Simulation summary

Compound  Symmetry  System  Theory  Remark  Result  measured
Li4PCl  R-3m  -3% biaxial strain in the (0001) plane  HSE06@PBE  -  computed band gap 1.42 eV  -
MoAl  Cmmm  -  DFT-LDA  -  density of states within about 0.2 eV of the Fermi level 0.575 states/eV per atom; mean Fermi velocity 6.064 10⁵ m/s  -
SiGe  P21/m  +2.4% biaxial strain in the (001) plane  CHGNet 0.3.0 (machine-learned potential)  -  lowest optical phonon at the zone centre (negative if imaginary) 31.18 cm⁻¹  -
33R-SiC  R3m  +0.8% uniaxial strain along [0001]  DFT (PBEsol)  -  volume 10.4 Å³ per atom  unstrained SiC (P3m1): volume 10.34 Å³/atom (diffraction)
ordered Mg₀.₇₅Zn₀.₂₅O  Pm3̄m, cubic  -  DFT-LDA  -  volume 9.2 Å³ per atom  -
ordered Ge₀.₇₅Si₀.₂₅O₂  C2, monoclinic  +2% biaxial strain in the (001) plane, other dimensions held  HSE06@PBE  -  computed band gap 5.74 eV  -
ScCu₂InO₄  C2/m, monoclinic  -1.5% uniaxial strain along [001]  r2SCAN meta-GGA  -  longest distance from In to its first shell of neighbours 2.181 Å; mean transverse strain 0.373 %  -
ordered W₀.₅Mo₀.₅N  P6̄m2, hexagonal  +2% biaxial strain in the (0001) plane  DFT (PBE)  -  density of states within about 0.2 eV of the Fermi level 0.569 states/eV per atom; mean Fermi velocity 5.887 10⁵ m/s; energy relative to the unstrained cell 15.40 meV/atom; mean in-plane stress, positive in tension 11.85 GPa  -
CuPt-ordered InGaSb2  R3m  -  PBE+D3(BJ)  -  volume 32.4 Å³ per atom  -
Cs2LiLaI6  Fm-3m  -  SCAN  doubtful: it includes the strain energy of another functional's geometry  formation energy -1.84 eV per atom  -
NaPb  P4/mmm  -  DFT-LDA  -  computed band gap 0.00 eV  -
rhombohedral Sb  -  +1% biaxial strain in the (0001) plane  SCAN  doubtful  density of states within about 0.2 eV of the Fermi level 0.107 states/eV per atom  -
CdAlGaS₄  I4̄, tetragonal  -3% biaxial strain in the (110) plane, other dimensions held  DFT (PBE)  -  mean electron effective mass 0.26 electron masses  -
GeSi2C3  P3m1  -  DFT (PBE)  -  mean electron effective mass 0.37 electron masses  -
ellisite (Tl₃AsS₃)  -  -  HSE06 hybrid DFT  -  computed smallest direct gap 1.737 eV  -
SnGe2CO8  Cmm2  -  PET-MAD-S 1.6 (machine-learned potential)  doubtful: it relaxed to a cell whose proportions differ from the given one's by over 8%  lowest optical phonon at the zone centre (negative if imaginary) -664.6 cm⁻¹  -
Ti₂AgIn  P4mm, tetragonal  -  DFT-LDA  -  volume 17.0 Å³ per atom  -
AlCu  R-3m  +1% biaxial strain in the (10-10) plane  r2SCAN meta-GGA  doubtful  mean Fermi velocity 8.000 10⁵ m/s  -
AuIn₄  C2/m, monoclinic  +2% biaxial strain in the (100) plane  DFT (PBEsol)  -  volume 24.1 Å³ per atom  -
orthorhombic LaTaO₄  -  -  r2SCAN meta-GGA  -  computed smallest direct gap 3.933 eV  -
Heusler LiPd2Ge  Fm-3m  -  r2SCAN meta-GGA  -  density of states within about 0.2 eV of the Fermi level 0.420 states/eV per atom; mean Fermi velocity 7.695 10⁵ m/s  -
PbF₄  I4/mmm, tetragonal  at 2 GPa  r2SCAN+D3(BJ)  -  lattice constant a 4.262 Å; lattice constant c 7.495 Å; density 6.907 g/cm³; mean distance to the nearest neighbour 2.040 Å  PbF4 (I4/mmm) at ambient pressure: density 6.7 g/cm³ (293 K); PbF4 (SnF4 type, I4/mmm) at ambient pressure: a = 4.247, c = 8.03 Å
orthorhombic NiGe  Pnma  +2% uniaxial strain along [010], other dimensions held  DFT (PBE)  -  mean distance to the nearest neighbour 2.365 Å; shortest distance from Ni to its first shell of neighbours 2.365 Å; longest distance from Ni to its first shell of neighbours 2.859 Å  -
MoRu₃  P6₃/mmc, hexagonal  -  r2SCAN+D3(BJ)  -  density of states within about 0.2 eV of the Fermi level 0.885 states/eV per atom  -